DFT results

1. TiNbVN3 (titanium niobium vanadium nitride) in P3m1, -0.8% equibiaxial strain in (11-20): GGA-PBE a-axis lattice constant 2.861 Å, unit-cell parameter c 8.157 Å, density 6.670 g/cm³, average nearest-neighbor distance 2.118 Å, shortest center-to-vertex distance in the Ti coordination polyhedron 2.142 Å, longest Ti bond length in the first coordination shell 2.151 Å
2. antimony telluride (Sb2Te3) in R-3m, +1% equibiaxial strain in (0001): PBE+D3(BJ) a-axis lattice constant 4.317 Å, unit-cell parameter c 29.50 Å, density 6.553 g/cm³, average nearest-neighbor distance 3.045 Å, shortest center-to-vertex distance in the Sb coordination polyhedron 3.016 Å, longest Sb bond length in the first coordination shell 3.159 Å [measured: unstrained Sb2Te3 (R-3m): density = 6.5 g/cm³ (300 K); unstrained Sb2Te3 (trigonal, quintuple-layer structure, R-3m): a = 4.264, c = 30.458 Å]
3. intermetallic TaCuAl in Amm2: r²SCAN a-axis lattice constant 8.029 Å, unit-cell edge length b 5.033 Å, unit-cell parameter c 8.524 Å, density 10.47 g/cm³, average nearest-neighbor distance 2.554 Å, shortest center-to-vertex distance in the Ta coordination polyhedron 2.847 Å
4. GeBiSbTe4 in I-4m2: GGA-PBEsol a-axis lattice constant 6.080 Å, unit-cell parameter c 11.91 Å, density 6.889 g/cm³, average nearest-neighbor distance 2.990 Å
5. B3Al2Sb5 in I-4m2, -0.5% equibiaxial strain in (001): GGA-PBE a-axis lattice constant 3.946 Å, unit-cell parameter c 29.11 Å, density 5.093 g/cm³, average nearest-neighbor distance 2.404 Å, shortest center-to-vertex distance in the Al coordination polyhedron 2.620 Å, longest Al bond length in the first coordination shell 2.620 Å
6. Hf5SnN6 (hafnium tin nitride) in C2/m, +1.2% equibiaxial strain in (010): GGA-PBEsol a-axis lattice constant 5.698 Å, unit-cell edge length b 9.591 Å, unit-cell parameter c 5.701 Å, density 12.37 g/cm³, average nearest-neighbor distance 2.234 Å, shortest center-to-vertex distance in the Hf coordination polyhedron 2.197 Å
7. ordered Mg0.25Cd0.25Zn0.5O in Amm2, +2.4% equibiaxial strain in (001): GGA-PBE a-axis lattice constant 3.435 Å, unit-cell edge length b 8.186 Å, unit-cell parameter c 8.177 Å, density 4.788 g/cm³, average nearest-neighbor distance 2.030 Å, shortest center-to-vertex distance in the O coordination polyhedron 2.003 Å
8. Ga2AlAsSb2 in Imm2: GGA-PBE a-axis lattice constant 4.290 Å, unit-cell edge length b 4.300 Å, unit-cell parameter c 18.11 Å, density 4.821 g/cm³, average nearest-neighbor distance 2.603 Å, shortest center-to-vertex distance in the As coordination polyhedron 2.535 Å
9. InBN2 in P3m1: GGA-PBEsol a-axis lattice constant 3.034 Å, unit-cell parameter c 5.181 Å, density 6.175 g/cm³, average nearest-neighbor distance 1.701 Å
10. TaSbO5 in I4mm: GGA-PBEsol a-axis lattice constant 5.298 Å, unit-cell parameter c 9.260 Å, density 4.890 g/cm³, average nearest-neighbor distance 1.902 Å, shortest center-to-vertex distance in the O coordination polyhedron 1.856 Å, longest O bond length in the first coordination shell 1.926 Å
11. Sr3Cr2MoO9 in P63/mmc: PBE+U a-axis lattice constant 5.625 Å, unit-cell parameter c 13.94 Å
12. Ca2CuSbO4 in P4/mmm: GGA-PBE a-axis lattice constant 4.166 Å, unit-cell parameter c 6.438 Å, density 4.896 g/cm³, average nearest-neighbor distance 2.197 Å
13. intermetallic VAl in P-6m2, +1.5% equibiaxial strain in (0001): GGA-PBEsol a-axis lattice constant 2.773 Å, unit-cell parameter c 4.347 Å, density 4.471 g/cm³, average nearest-neighbor distance 2.699 Å, shortest center-to-vertex distance in the Al coordination polyhedron 2.699 Å, longest Al bond length in the first coordination shell 2.773 Å
14. ordered Ge0.2Si0.8C in I-4: GGA-PBEsol a-axis lattice constant 6.955 Å, unit-cell parameter c 4.400 Å, density 3.823 g/cm³, average nearest-neighbor distance 1.895 Å
15. dicobalt boride (Co2B) in I4/mcm, +3% equibiaxial strain in (001): GGA-PBE a-axis lattice constant 5.097 Å, unit-cell parameter c 4.109 Å, density 8.005 g/cm³, average nearest-neighbor distance 2.128 Å, shortest center-to-vertex distance in the B coordination polyhedron 2.055 Å, longest B bond length in the first coordination shell 2.164 Å [measured: unstrained Co2B (I4/mcm): density = 8100 kg/m³; unstrained Co2B (tetragonal CuAl2-type, I4/mcm): a = 5.02, c = 4.22 Å]
16. BiCrNi2O6 (bismuth chromium nickel oxide) in Ama2: PBE+U a-axis lattice constant 5.499 Å, unit-cell edge length b 12.13 Å, unit-cell parameter c 7.890 Å
17. RuCoPtSi6 (ruthenium cobalt platinum silicide) in Imm2: GGA-PBE a-axis lattice constant 3.856 Å, unit-cell edge length b 6.185 Å, unit-cell parameter c 10.95 Å, density 6.658 g/cm³, average nearest-neighbor distance 2.344 Å, shortest center-to-vertex distance in the Co coordination polyhedron 2.306 Å
18. ordered Cd0.25Zn0.75S0.75Se0.25 in Pm: GGA-PBEsol a-axis lattice constant 6.437 Å, unit-cell edge length b 3.903 Å, unit-cell parameter c 6.791 Å, density 4.708 g/cm³, average nearest-neighbor distance 2.356 Å, conventional unit cell angle β 90.04 degrees
19. Cr3C2N in P-62m, -0.8% biaxial strain in the (0001) plane: GGA-PBE (remark: doubtful) a-axis lattice constant 4.641 Å, unit-cell parameter c 2.603 Å, density 6.635 g/cm³, average nearest-neighbor distance 2.018 Å, shortest center-to-vertex distance in the Cr coordination polyhedron 2.014 Å, longest Cr bond length in the first coordination shell 2.025 Å
20. tetragonal zirconium oxysulfide in P4/nmm, -0.75% equibiaxial strain in (001): GGA-PBE a-axis lattice constant 3.585 Å, unit-cell parameter c 6.429 Å, density 5.599 g/cm³, average nearest-neighbor distance 2.385 Å, shortest center-to-vertex distance in the Zr coordination polyhedron 2.193 Å, longest Zr bond length in the first coordination shell 2.193 Å [measured: unstrained ZrOS (phase not stated): density = 4.87 g/cm³]
21. intermetallic CoAg in P-6m2: GGA-PBE a-axis lattice constant 2.709 Å, unit-cell parameter c 4.598 Å, density 9.475 g/cm³, average nearest-neighbor distance 2.709 Å, shortest center-to-vertex distance in the Co coordination polyhedron 2.709 Å, longest Co bond length in the first coordination shell 2.781 Å
22. ordered Sr0.5Ca0.5F2 in R-3m, +3% equibiaxial strain in (0001): GGA-PBEsol a-axis lattice constant 4.080 Å, unit-cell parameter c 18.81 Å, density 3.743 g/cm³, average nearest-neighbor distance 2.376 Å, shortest center-to-vertex distance in the Ca coordination polyhedron 2.300 Å, longest Ca bond length in the first coordination shell 2.451 Å
23. La2AlRuO6 (lanthanum aluminum ruthenium oxide) in P4/mmm: LDA a-axis lattice constant 3.824 Å, unit-cell parameter c 7.634 Å, density 7.464 g/cm³, average nearest-neighbor distance 2.042 Å, shortest center-to-vertex distance in the Al coordination polyhedron 1.828 Å, longest Al bond length in the first coordination shell 1.912 Å
24. TiWC (titanium tungsten carbide) in P3m1, P = 10 GPa: GGA-PBEsol a-axis lattice constant 2.948 Å, unit-cell parameter c 4.733 Å, density 11.36 g/cm³, average nearest-neighbor distance 2.084 Å, shortest center-to-vertex distance in the W coordination polyhedron 2.103 Å, longest W bond length in the first coordination shell 2.103 Å